First-principles data

formula	symmetry	experiment	method	formation energy from the elements [eV per atom]
LiGe (lithium germanide)	Imma, #74	-	r²SCAN	-0.21
Li₂YAlS₄ (lithium yttrium aluminum sulfide)	I4̄2m, #121	-	r²SCAN	-1.67
potassium niobate	R3̄, #148	KNbO3 (orthorhombic perovskite, Amm2): formation enthalpy -2.769 eV/atom (powder, 298 K, oxide melt solution calorimetry with thermochemical cycle)	r²SCANh	-2.75
YTiRuO₆ (yttrium titanium ruthenium oxide)	C2/m, #12	-	HSE	-2.50
Zr₂Ge (zirconium germanide)	I4/mcm, #140	-	r²SCAN	-0.81
SrZnO2	Cmcm	-	r²SCAN	-2.32
NF3	R3m	-	r²SCAN+rVV10	-0.56
K₃Ba₄AgHf₄Ta₄O₂₄	P4̄3m, #215	-	r²SCAN	-3.21
Sr8In3	P-1	-	r²SCAN	-0.37
ordered In₀.₈₇₅Al₀.₁₂₅As	F4̄3m, #216	-	r²SCAN+rVV10	-0.38
Li₂Si (lithium silicide)	Pnma, #62	-	r²SCAN	-0.23
2H-niobium diselenide	-	-	r²SCAN+rVV10	-1.01
TiWN₂ (titanium tungsten nitride)	P4/mmm, #123	-	r²SCAN	-0.90
HgTi2O5	P-1	-	r²SCANh	-2.63
intermetallic Na₂MgBi₂	P4/nmm, #129	-	r²SCAN+rVV10	-0.42
cubic CsFeO₂	-	-	r²SCAN+U	-1.76